First-principles data

DFT-HSE06 predicts that Zr2NbFe2 (Immm) has a volume per atom of 16.7 A^3/atom.
r²SCAN+D3(BJ) gives C4H2N4S4 (C2/c, #15) (under 4.5 GPa pressure) a volume per atom of 11.9 A^3/atom. As measured, C4H2N4S4 (C2/c) at ambient pressure has a volume of 15.05 Å³/atom (291 K, diffraction).
DFT-r2SCAN predicts that Mo6Nb5Ta (Immm, #71) (+1.5% equibiaxial strain in (100)) has a volume per atom of 16.9 A^3/atom.
N12 predicts that Co6CuAu (P2/m) has a volume per atom of 11.6 A^3/atom.
HSE06+D3(BJ) predicts that S2Se2SnTi (Cm, #8) has a volume per atom of 21.6 A^3/atom.
PET-OMat-S (machine-learned potential) gives Fe2Ni3Pt2 (Cmmm, #65) (+0.5% [100] uniaxial strain) a volume per atom of 12.4 A^3/atom.
DFT-PBEsol gives CsO2Rb (Aem2, #39) (C2 ordered phase, 50% dissimilar pairs) a volume per atom of 23.5 A^3/atom.
HSE06+D3(BJ) gives C30H10F6N2O4S2 (P2_1/c, #14) (under 2 GPa pressure) a volume per atom of 9.9 A^3/atom. As measured, C30H10F6N2O4S2 (P21/c) at ambient pressure has a volume of 11.15 Å³/atom (296 K, diffraction).
SevenNet-0 (machine-learned potential) predicts that Nb3MoAl4 (Fmm2) has a volume per atom of 16.6 A^3/atom.
PBE0 gives Cd2Pb4SeTe5 (C2/m, #12) (-2% equibiaxial strain in (001)) a volume per atom of 31.0 A^3/atom.
DFT-r2SCAN gives C2GeSeZr4 (P-6m2, #187) a volume per atom of 16.6 A^3/atom.
vdW-DF2 gives C2H8ClNOGe (P-1, #2) (under 4.5 GPa pressure) a volume per atom of 9.2 A^3/atom.
PET-OMat-S (machine-learned potential) gives HfNZr2 (Immm, #71) (-0.75% equibiaxial strain in (001)) a volume per atom of 17.9 A^3/atom.
r²SCAN+D3(BJ) gives Se7TaTeW3 (P3m1, #156) a volume per atom of 21.5 A^3/atom.
HSE12 gives AsSe5Zr4 (C2/m, #12) (+2.4% equibiaxial strain in (001)) a volume per atom of 24.2 A^3/atom.
DFT-PBEsol gives V4Pt5Pd (P4/mmm) a volume per atom of 14.0 A^3/atom.
DFT-r2SCAN gives Hg2S3Zn (Cc, #9) a volume per atom of 23.7 A^3/atom.
r²SCAN+D3(BJ)-ATM gives Cl5HSi2 (P2_1/c, #14) (under 0.5 GPa pressure) a volume per atom of 24.8 A^3/atom.
DFT-PBEsol gives BaNb2O6 (Pmma, #51) a volume per atom of 13.9 A^3/atom. Measurements on BaNb2O6 (P21/c) find a volume of 13.86 Å³/atom (diffraction).
PET-OMAD-S (machine-learned potential) gives Li3PSe4 (Pmn2_1, #31) a volume per atom of 22.6 A^3/atom.
DFT-PBEsol predicts that Al4Cu3Ru (P4/mmm, #123) has a volume per atom of 13.0 A^3/atom.
DFT-r2SCAN gives K3Ag2AuAs2 (C2/m) a volume per atom of 27.6 A^3/atom.
DFT-r2SCAN gives HgPb3S3Se (R3m, #160) a volume per atom of 25.8 A^3/atom.
DFT-HSE06 predicts that AlB6N7 (R3, #146) has a volume per atom of 9.6 A^3/atom.